optB86b-vdW run on Rh3Ir (space group Pm-3m) (remark: without LO-TO splitting) finished: maximum zone-center phonon frequency (no LO-TO splitting) = 227 cm-1
PBEsol run on RuAsP (space group Pmn2_1) (remark: without LO-TO splitting) finished: maximum zone-center phonon frequency (no LO-TO splitting) = 456 cm-1
PBEsol run on Hf5TiS6 (space group P-62m), (0001) plane strained biaxially by -1% (remark: without LO-TO splitting) finished: maximum zone-center phonon frequency (no LO-TO splitting) = 370 cm-1
HSE12 run on IrNiCuAl3 (space group P4mm) (remark: without LO-TO splitting) finished: maximum zone-center phonon frequency (no LO-TO splitting) = 420 cm-1
HSE06 run on Ba2RuRhSn2 (space group P-4m2), cell parameters taken from Ba2RuRhGe2 (remark: doubtful: it relaxed to a cell whose proportions differ from the given one's by over 8%; without LO-TO splitting) finished: maximum zone-center phonon frequency (no LO-TO splitting) = 252 cm-1
LDA run on MoSi2 (molybdenum disilicide) (space group P4/mmm) (remark: without LO-TO splitting) finished: maximum zone-center phonon frequency (no LO-TO splitting) = 450 cm-1 [measured: MoSi2 (I4/mmm): highest zone-centre phonon 440 cm⁻¹ (Raman scattering)]
PET-OMat-S (machine-learned potential) run on LaYCo (space group Immm), +1.6% uniaxial strain along [100], other dimensions held (remark: without LO-TO splitting) finished: maximum zone-center phonon frequency (no LO-TO splitting) = 173 cm-1
PBEsol run on Zn2Al (space group C2/m), on the lattice of Au2Al (remark: without LO-TO splitting) finished: maximum zone-center phonon frequency (no LO-TO splitting) = 239 cm-1
r2SCAN run on AlBN2 (space group Pmc21), -3.6% biaxial strain in the (100) plane (remark: without LO-TO splitting) finished: maximum zone-center phonon frequency (no LO-TO splitting) = 1101 cm-1
rVV10 run on NbSnS2Se2 (space group P-3m1) (remark: without LO-TO splitting) finished: maximum zone-center phonon frequency (no LO-TO splitting) = 336 cm-1
PET-OMAD-S (machine-learned potential) run on InGaPBi (space group P222_1) (remark: without LO-TO splitting) finished: maximum zone-center phonon frequency (no LO-TO splitting) = 293 cm-1
r2SCAN run on Al3Ga2Sb2As3 (space group Cm), (001) plane strained biaxially by +1% (remark: without LO-TO splitting) finished: maximum zone-center phonon frequency (no LO-TO splitting) = 349 cm-1
PBEsol run on LiC2O2 (space group C2/m), +2% biaxial strain in the (010) plane, other dimensions held (remark: without LO-TO splitting) finished: maximum zone-center phonon frequency (no LO-TO splitting) = 1815 cm-1
MACE-MPA-0 (machine-learned potential) run on In4AlAs3Sb2 (space group R3m), (0001) plane strained biaxially by -0.75% (remark: without LO-TO splitting) finished: maximum zone-center phonon frequency (no LO-TO splitting) = 277 cm-1
HSE06 run on GaTeS (space group Cmcm), under 4.5 GPa (remark: without LO-TO splitting) finished: maximum zone-center phonon frequency (no LO-TO splitting) = 305 cm-1
PBEsol run on Al2Si2O7 (space group C2/m) (remark: without LO-TO splitting) finished: maximum zone-center phonon frequency (no LO-TO splitting) = 1220 cm-1
PBEsol run on Ti6HfSiC4 (space group P-6m2) (remark: without LO-TO splitting) finished: maximum zone-center phonon frequency (no LO-TO splitting) = 668 cm-1
PBEsol run on ordered Mg0.75Cd0.25Ge2 (space group R-3m) (remark: without LO-TO splitting) finished: maximum zone-center phonon frequency (no LO-TO splitting) = 266 cm-1
PET-MAD-S 1.6 (machine-learned potential) run on cubic perovskite BaMoO3 (space group Pm-3m) (remark: without LO-TO splitting) finished: maximum zone-center phonon frequency (no LO-TO splitting) = 516 cm-1
r2SCAN+D3(BJ) run on ordered Ti0.5Zr0.5Se2 (space group P-3m1) (remark: without LO-TO splitting) finished: maximum zone-center phonon frequency (no LO-TO splitting) = 288 cm-1
HSE06 run on L12 TaRh3 (space group Pm-3m), uniaxial strain ∥ [001]: +2.4% (remark: without LO-TO splitting) finished: maximum zone-center phonon frequency (no LO-TO splitting) = 241 cm-1
HSE06 run on NiAuAgIn (space group I-4m2) (remark: doubtful: differences from other cells or methods may come from unequal k-meshes, smearings or other settings; without LO-TO splitting) finished: maximum zone-center phonon frequency (no LO-TO splitting) = 168 cm-1
PBEsol run on BaRuAs (space group P4/nmm), (001) plane strained biaxially by +1% (remark: without LO-TO splitting) finished: maximum zone-center phonon frequency (no LO-TO splitting) = 264 cm-1
PET-MAD-S 1.6 (machine-learned potential) run on Pb5SnS5Se (space group P3m1), (0001) plane strained biaxially by +3.6% (remark: without LO-TO splitting) finished: maximum zone-center phonon frequency (no LO-TO splitting) = 232 cm-1
LDA run on ordered FeSn0.5Ge0.5 (space group P4/mmm) (remark: without LO-TO splitting) finished: maximum zone-center phonon frequency (no LO-TO splitting) = 300 cm-1
GFN1-xTB (tight binding) run on Si2CN4 (space group Aea2), +2.4% uniaxial strain along [100] (remark: without LO-TO splitting) finished: maximum zone-center phonon frequency (no LO-TO splitting) = 2263 cm-1
HSE06 run on delta-Al3Ni2 (space group P-3m1), -1% uniaxial strain along [11-20] (remark: without LO-TO splitting) finished: maximum zone-center phonon frequency (no LO-TO splitting) = 377 cm-1
HSE06 run on Mg2HgZnTe4 (space group Pmm2) (remark: without LO-TO splitting) finished: maximum zone-center phonon frequency (no LO-TO splitting) = 262 cm-1
r2SCAN run on AcSBr (space group P4/nmm), uniaxial strain ∥ [001]: -2.4% (remark: without LO-TO splitting) finished: maximum zone-center phonon frequency (no LO-TO splitting) = 250 cm-1
SevenNet-l3i5 (machine-learned potential) run on TiVTaC3 (space group Imm2) (remark: without LO-TO splitting) finished: maximum zone-center phonon frequency (no LO-TO splitting) = 685 cm-1
PBEsol run on AgScSO5 (space group C2/c) (remark: without LO-TO splitting) finished: maximum zone-center phonon frequency (no LO-TO splitting) = 1104 cm-1
CHGNet 0.3.0 (machine-learned potential) run on CdZn4Se4Te (space group R3m), under 1 GPa (remark: without LO-TO splitting) finished: maximum zone-center phonon frequency (no LO-TO splitting) = 192 cm-1